Calculated properties

SG4 predicts that orthorhombic Ca3CdO4 in #65 has a mean electronic dielectric constant ε∞ of 4.305 and a static refractive index n(0) averaged over directions of 2.075.
r²SCAN+D3(BJ)-ATM gives orthorhombic Rb2NbSeI2Br3 in #42 (remark: doubtful) a mean electronic dielectric constant ε∞ of 4.244 and a static refractive index n(0) averaged over directions of 2.060.
r²SCAN predicts that AlInN2 in P-4m2 has a mean electronic dielectric constant ε∞ of 5.668 and a static refractive index n(0) averaged over directions of 2.381.
PBEsol gives monoclinic ordered Mg0.25Zn0.75O in #6 (remark: doubtful) a mean electronic dielectric constant ε∞ of 4.365 and a static refractive index n(0) averaged over directions of 2.089.
r²SCAN+D3(BJ) gives tetragonal Ac2SeSBr2 in #115 a mean electronic dielectric constant ε∞ of 4.560, a static refractive index n(0) averaged over directions of 2.135 and an extraordinary minus ordinary refractive index of -0.103.
r²SCAN predicts that triclinic MgCdZnSe3 in #1 has a mean electronic dielectric constant ε∞ of 5.571 and a static refractive index n(0) averaged over directions of 2.360.
When unstrained ZnP2 (P41212) is measured, the refractive index is 3.28 (single crystal, at 632.8 nm, in the basal plane, 293 K). EV93 gives α-zinc diphosphide (uniaxially strained by -2.25% along [001]) a mean electronic dielectric constant ε∞ of 8.940 and a static refractive index n(0) averaged over directions of 2.990.
PBEsol predicts that triclinic In2AlGaSe4 in #1 (remark: doubtful) has a mean electronic dielectric constant ε∞ of 11.97 and a static refractive index n(0) averaged over directions of 3.460.
r²SCAN+D3(BJ)-ATM gives rhombohedral Sr3As2O8 in #166 a mean electronic dielectric constant ε∞ of 3.167, a static refractive index n(0) averaged over directions of 1.780 and an extraordinary minus ordinary refractive index of 0.018.
PBEsol gives KPbTlBr6 in P312 a mean electronic dielectric constant ε∞ of 3.867 and a static refractive index n(0) averaged over directions of 1.966.
PBEsol predicts that triclinic Sr2Al2Si2P5N in #1 (remark: doubtful) has a mean electronic dielectric constant ε∞ of 9.561 and a static refractive index n(0) averaged over directions of 3.092.
r²SCAN predicts that orthorhombic Na3TlI4 in #65 has a mean electronic dielectric constant ε∞ of 3.653 and a static refractive index n(0) averaged over directions of 1.911.